| Crystal | Symmetry | observed | Method | Result |
|---|---|---|---|---|
| chalcopyrite CdSnAs2 | I-42d | - | DFT (r2SCAN) | incompressibility 55 GPa |
| LiMoN2 | R3m | - | DFT (r2SCAN) | cell volume per atom 10 Å3/atom |
| Bi3Ir3O11 | Pn-3 | - | DFT (r2SCAN) | incompressibility 153 GPa |
| FeV2S4 | C2/m | - | DFT (r2SCAN) | cell volume per atom 17 Å3/atom |
| (1-22) Pd2Ag5Au2 surface | P-1 | - | DFT (r2SCAN) | γ_surf 1.0 J/m² |
| rutile tin dioxide | - | band gap = 3.8 eV (rutile, powder, UV-vis-NIR diffuse reflectance) | hybrid DFT (HSE06) | computed electronic band gap 2.9 eV |
| YAlSe3 | Pm | - | HSE06, with r²SCAN's spin-orbit correction | computed bandgap of the PV cell absorber 2.37 eV |
| SrMg2Sb2 | P-3m1 | - | hybrid DFT (HSE06) | computed electronic band gap 1.5 eV |
| Mn3Se2S4 | P21/c | - | hybrid DFT (HSE06) | computed minimum direct band gap 1.92 eV |
| Ta2WRe | Fm-3m | - | DFT (r2SCAN) | incompressibility 280 GPa |
| BaSi7P10 | P1 | - | DFT (r2SCAN) | shear modulus G 41 GPa; Young's modulus 101 GPa |
| Mg2NbN3 | C2/c | - | hybrid DFT (HSE06) | computed electronic band gap 2.0 eV |
| ordered ZnSiAs0.5P1.5 | C2 | - | derived from r²SCAN and from AFQMC on cohesion (with the RPA's size correction) | cohesive energy density (CED) by auxiliary-field QMC 0.1834 eV/Å³ |
| ordered Sr0.75Ca0.25SiO3 | C2 | - | DFT (r2SCAN) | ΔH_f -3.2 eV per atom |
| HfMnAl | Imma | - | DFT (r2SCAN) | maximum on-site magnetic moment 3.25 μ_B; saturation magnetisation μ_0M_s 0.00 T; absolute spin polarisation at the Fermi level 0.00 %; energy advantage of parallel spin alignment over the best alternative arrangement -9.1 meV per magnetic atom |
| cubic Laves phase TaCo2 | - | - | r²SCAN+DMFT at 600 K with a fixed double counting, paramagnetic | PM-state E_gap (DMFT) 0.0 eV; m*/m_band (DMFT) 1.32; γ_DMFT per f.u. 16.5 mJ/(mol K²); maximum root-mean-square z component of the instantaneous local moment in DMFT 1.45 μ_B; largest persistent on-site moment along one axis in the paramagnetic DMFT solution 0.20 μ_B |
| α-MnMoO4 | C2/m | - | r²SCANh | net spin moment 0.0 μB per atom |
| Li2Mn3F8 | R-3m | - | r²SCAN+U | cell volume per atom 12 Å3/atom |
| Sr3CoNbO7 | Aea2 | - | DFT (r2SCAN) | computed electronic band gap 0.4 eV |
| GaCr5Se8 | F-43m | - | DFT (r2SCAN) | maximum on-site magnetic moment 3.55 μ_B; saturation magnetisation μ_0M_s 0.66 T; absolute spin polarisation at the Fermi level 67 %; energy advantage of parallel spin alignment over the best alternative arrangement 32 meV per magnetic atom |
| trirutile Ta2VO6 | - | - | DFT (r2SCAN) | mass density 8.15 g/cm³; E_hull (compound itself excluded from the hull) -46 meV/atom; cohesive energy of the solid 7.15 eV per atom |
| Sr2MnSn2O8 | C2/m | - | r²SCAN+U | cell volume per atom 14 Å3/atom |
| Sr3Zr2O7 | I4/mmm | - | r²SCAN+rVV10 | incompressibility 144 GPa |
| KAg2Cl3 | P-3m1 | - | hybrid DFT (HSE06) | computed electronic band gap 3.3 eV |